Q: What does r2SCAN give for ordered Hf0.5Zr0.5O2 in P2/c, #13?
A: The cell parameter a is 5.662 angstrom, the b-axis lattice constant is 5.662 angstrom, the unit-cell edge length c is 6.016 angstrom, the density is 6.512 g/cm^3, the mean nearest-neighbour distance is 2.062 angstrom and the lattice angle β of the conventional cell is 118.0 °.

Task: estimate the r2SCAN result for Mg2HgBe2S5 in I-4m2 (at 1.5 GPa).
Answer: cell parameter a 3.715 angstrom, unit-cell edge length c 27.86 angstrom, density 3.692 g/cm^3, mean nearest-neighbour distance 2.266 angstrom and mean bond length between the Be site and its 4 nearest neighbours 2.160 angstrom

Q: What does r2SCAN give for L12 HfPt3 in Pm-3m?
A: The cell parameter a is 4.007 angstrom, the density is 19.72 g/cm^3, the mean nearest-neighbour distance is 2.833 angstrom and the Pt–neighbour distance averaged over the 12 closest atoms is 2.833 angstrom.

Task: estimate the HSE06+D3 result for In2TeS4 in C2/m (-0.75% biaxial strain in the (001) plane).
Answer: cell parameter a 12.48 angstrom, b-axis lattice constant 3.857 angstrom, unit-cell edge length c 9.565 angstrom, density 4.244 g/cm^3, mean nearest-neighbour distance 2.467 angstrom and shortest S nearest-neighbour distance 2.395 angstrom

Q: What does r2SCAN+D3(BJ) give for beta-GaSe in P63/mmc (+1.5% uniaxial strain along [1-100])?
A: The cell parameter a is 3.793 angstrom, the unit-cell edge length c is 16.07 angstrom, the density is 4.981 g/cm^3, the mean nearest-neighbour distance is 2.445 angstrom, the shortest Se nearest-neighbour distance is 2.458 angstrom and the maximum distance from Se to its first-shell neighbors is 2.470 angstrom.
Experiment gives unstrained GaSe (hexagonal, P63/mmc) a density of 5.03 g/cm³. Experiment gives unstrained GaSe (β (GaS type), P63/mmc) a = 3.755 Å (β assignment uncertain).

Q: What does PBEsol give for LiK2Sb in R3m, #160?
A: The cell parameter a is 5.173 angstrom, the density is 2.606 g/cm^3 and the mean nearest-neighbour distance is 3.233 angstrom.

Task: estimate the HSE06 result for RaAlInTe4 in I222.
Answer: cell parameter a 6.956 angstrom, b-axis lattice constant 8.750 angstrom, unit-cell edge length c 8.886 angstrom, density 5.393 g/cm^3, mean nearest-neighbour distance 2.815 angstrom and shortest Ra nearest-neighbour distance 3.705 angstrom

Task: estimate the r2SCAN result for Y2Ba2O5 in C2/m, #12.
Answer: cell parameter a 12.35 angstrom, b-axis lattice constant 4.299 angstrom, unit-cell edge length c 7.083 angstrom, density 5.655 g/cm^3, mean nearest-neighbour distance 2.348 angstrom and lattice angle β of the conventional cell 123.7 °

Task: estimate the r2SCAN result for ZnSnP2 in P-4m2.
Answer: cell parameter a 4.002 angstrom, unit-cell edge length c 5.631 angstrom, density 4.529 g/cm^3, mean nearest-neighbour distance 2.412 angstrom, shortest Sn nearest-neighbour distance 2.523 angstrom and maximum distance from Sn to its first-shell neighbors 2.523 angstrom
In the lab, ZnSnP2 (chalcopyrite, I-42d) shows a density of 4.52 g/cm³ (298 K, X-ray).

Q: What does r2SCAN give for AgLi2NaI4 in I-42m, #121 (-1.5% [110] uniaxial strain)?
A: The cell parameter a is 6.577 angstrom, the unit-cell edge length c is 13.35 angstrom, the density is 3.752 g/cm^3, the mean nearest-neighbour distance is 2.826 angstrom, the shortest Na nearest-neighbour distance is 3.032 angstrom and the maximum distance from Na to its first-shell neighbors is 3.032 angstrom.

Q: What does r2SCAN+D3(BJ) give for SnZrHfSe6 in P312, #149 ((0001) plane strained biaxially by -1.5%)?
A: The cell parameter a is 6.477 angstrom, the unit-cell edge length c is 6.310 angstrom, the density is 6.246 g/cm^3, the mean nearest-neighbour distance is 2.671 angstrom, the shortest Zr nearest-neighbour distance is 2.687 angstrom and the maximum distance from Zr to its first-shell neighbors is 2.687 angstrom.

Task: estimate the r2SCAN result for SrMg2Zn2 in I4/mmm.
Answer: cell parameter a 4.458 angstrom, unit-cell edge length c 12.08 angstrom, density 3.692 g/cm^3 and mean nearest-neighbour distance 2.827 angstrom

Task: estimate the PBEsol result for VTaNbC3 in C2.
Answer: cell parameter a 5.338 angstrom, b-axis lattice constant 9.222 angstrom, unit-cell edge length c 3.078 angstrom, density 9.674 g/cm^3, mean nearest-neighbour distance 2.151 angstrom and Ta–neighbour distance averaged over the 6 closest atoms 2.186 angstrom

Task: estimate the r2SCAN result for CoIrCaSi2 in I-4m2, #119.
Answer: cell parameter a 3.978 angstrom, unit-cell edge length c 9.987 angstrom, density 7.300 g/cm^3 and mean nearest-neighbour distance 2.483 angstrom

Task: estimate the r2SCAN result for Sn2Si3Ge3 in Pm (+2% uniaxial strain along [001]).
Answer: cell parameter a 6.745 angstrom, b-axis lattice constant 4.061 angstrom, unit-cell edge length c 7.222 angstrom, density 4.529 g/cm^3, mean nearest-neighbour distance 2.461 angstrom and shortest Ge nearest-neighbour distance 2.406 angstrom

Task: estimate the r2SCAN result for PdCu2Ir2 in R-3m, #166.
Answer: cell parameter a 2.700 angstrom, unit-cell edge length c 31.94 angstrom, density 15.27 g/cm^3 and mean nearest-neighbour distance 2.629 angstrom

Task: estimate the r2SCAN result for Ga3Ge in Fm-3m, #225.
Answer: cell parameter a 6.665 angstrom, density 6.321 g/cm^3 and mean nearest-neighbour distance 2.886 angstrom

Q: What does r2SCAN give for ordered Sn0.25Si0.25Ge0.5 in R3m, #160 (under 1 GPa pressure)?
A: The cell parameter a is 4.102 angstrom, the unit-cell edge length c is 20.19 angstrom, the density is 4.944 g/cm^3, the mean nearest-neighbour distance is 2.450 angstrom, the shortest Sn nearest-neighbour distance is 2.565 angstrom and the maximum distance from Sn to its first-shell neighbors is 2.639 angstrom.

Q: What does r2SCAN give for Li7TaO6 in R3?
A: The cell parameter a is 5.516 angstrom, the unit-cell edge length c is 14.57 angstrom, the density is 4.222 g/cm^3, the mean nearest-neighbour distance is 1.916 angstrom, the shortest Ta nearest-neighbour distance is 1.985 angstrom and the maximum distance from Ta to its first-shell neighbors is 2.028 angstrom.

Q: What does PBEsol give for ordered Hg0.2Zn0.8S in I-4, #82?
A: The cell parameter a is 8.614 angstrom, the unit-cell edge length c is 5.463 angstrom, the density is 5.100 g/cm^3, the mean nearest-neighbour distance is 2.342 angstrom and the S–neighbour distance averaged over the 4 closest atoms is 2.364 angstrom.

Task: estimate the r2SCAN result for ScInN2 in R-3m.
Answer: cell parameter a 3.265 angstrom, unit-cell edge length c 15.69 angstrom, density 6.458 g/cm^3, mean nearest-neighbour distance 2.278 angstrom, shortest Sc nearest-neighbour distance 2.261 angstrom and maximum distance from Sc to its first-shell neighbors 2.261 angstrom

Q: What does r2SCAN+D3(BJ) give for Hf2GeS4Se2 in Cm (-1.5% uniaxial strain along [010])?
A: The cell parameter a is 6.416 angstrom, the b-axis lattice constant is 10.66 angstrom, the unit-cell edge length c is 6.081 angstrom, the density is 5.717 g/cm^3, the mean nearest-neighbour distance is 2.403 angstrom and the shortest S nearest-neighbour distance is 2.271 angstrom.

Task: estimate the r2SCAN result for AlAgMg2Te4 in I-42m, #121.
Answer: cell parameter a 6.427 angstrom, unit-cell edge length c 12.47 angstrom, density 4.473 g/cm^3 and mean nearest-neighbour distance 2.694 angstrom

Task: estimate the r2SCAN result for Sn3GeSi2 in Imm2.
Answer: cell parameter a 4.251 angstrom, b-axis lattice constant 4.280 angstrom, unit-cell edge length c 18.25 angstrom, density 4.851 g/cm^3 and mean nearest-neighbour distance 2.573 angstrom

Task: estimate the r2SCAN result for Cd3Be2STe4 in Imm2, #44 (under 2 GPa pressure).
Answer: cell parameter a 4.181 angstrom, b-axis lattice constant 20.96 angstrom, unit-cell edge length c 6.041 angstrom, density 5.633 g/cm^3, mean nearest-neighbour distance 2.424 angstrom and shortest Cd nearest-neighbour distance 2.586 angstrom

Task: estimate the PBEsol result for ordered Sc0.5Al0.5N in Pmc21, #26 (+1.5% [010] uniaxial strain).
Answer: cell parameter a 3.401 angstrom, density 3.564 g/cm^3, mean nearest-neighbour distance 1.945 angstrom and shortest Al nearest-neighbour distance 1.880 angstrom

Q: What does r2SCAN give for NiAuFe in I4mm, #107?
A: The cell parameter a is 2.719 angstrom, the unit-cell edge length c is 10.96 angstrom, the density is 12.77 g/cm^3 and the mean nearest-neighbour distance is 2.551 angstrom.

Task: estimate the r2SCAN result for LaNaSe2 in R-3m, #166.
Answer: cell parameter a 4.371 angstrom, unit-cell edge length c 20.74 angstrom, density 4.643 g/cm^3, mean nearest-neighbour distance 3.039 angstrom and Se–neighbour distance averaged over the 6 closest atoms 3.059 angstrom
As measured, LaNaSe2 (R-3m) has a = 4.35, c = 20.808 Å (powder X-ray diffraction).

Task: estimate the r2SCAN result for GaInNAs in R3m, #160 ((0001) plane strained biaxially by -3%).
Answer: cell parameter a 3.626 angstrom, unit-cell edge length c 38.45 angstrom, density 6.222 g/cm^3, mean nearest-neighbour distance 2.176 angstrom, shortest In nearest-neighbour distance 2.147 angstrom and maximum distance from In to its first-shell neighbors 2.192 angstrom

Q: What does r2SCAN give for AsP3 in R3, #146?
A: The cell parameter a is 7.915 angstrom, the unit-cell edge length c is 4.550 angstrom, the density is 3.387 g/cm^3 and the mean nearest-neighbour distance is 2.260 angstrom.

Q: What does r2SCAN give for TiSiC2 in P3m1 (at 6 GPa)?
A: The cell parameter a is 3.213 angstrom, the unit-cell edge length c is 5.060 angstrom, the density is 3.670 g/cm^3, the mean nearest-neighbour distance is 1.898 angstrom, the shortest C nearest-neighbour distance is 1.859 angstrom and the maximum distance from C to its first-shell neighbors is 2.094 angstrom.

Q: What does HSE06 give for AlGa2InSb4 in P-42m, #111?
A: The cell parameter a is 6.244 angstrom, the unit-cell edge length c is 6.257 angstrom, the density is 5.229 g/cm^3 and the mean nearest-neighbour distance is 2.691 angstrom.